Calculated properties

| crystal | space group | system | measured | functional | remark | result |
|---|---|---|---|---|---|---|
| CaYRhGa | Amm2 | (010) surface, 8.1 Å film | - | DFT (r2SCAN) | - | work function 3.04 eV |
| hexagonal ZrMo2N3 | No. 193 | neutral Mo-on-Zr antisite, 36-site supercell | - | DFT (PBEsol) | - | density of states within about 0.4 eV of the Fermi level 0.440 states/eV per atom |
| monoclinic LaP2 | No. 9 | - | a = 12.505, b = 13.942, c = 8.883 Å (on the paper's own axes) | DFT (PBEsol) | - | lattice constant a 12.37 Å; lattice constant b 13.81 Å; lattice constant c 8.721 Å; β of the conventional cell 134.6 ° |
| orthorhombic Y2NiP | No. 38 | - | - | hybrid DFT (HSE06) | - | density of states within about 0.2 eV of the Fermi level 0.487 states/eV per atom; mean Fermi velocity 3.789 10⁵ m/s |
| Sb6STe8 | Cm | - | - | r2SCAN+D3(BJ) | - | lattice constant a 7.333 Å; lattice constant b 12.71 Å; lattice constant c 10.57 Å |
| monoclinic GeSi5 | No. 11 | - | - | hybrid DFT (HSE06) | - | theoretical smallest direct gap 1.237 eV |
| hexagonal MoGe2 | No. 180 | - | - | MS0 | doubtful: it includes the strain energy of another functional's geometry | energy of formation -0.18 eV per atom |
| tetragonal TiSiSb | No. 129 | (1 0 0) face, d_slab = 5.4 Å | - | SOGGA | - | density of states within about 0.2 eV of the Fermi level 0.842 states/eV per atom |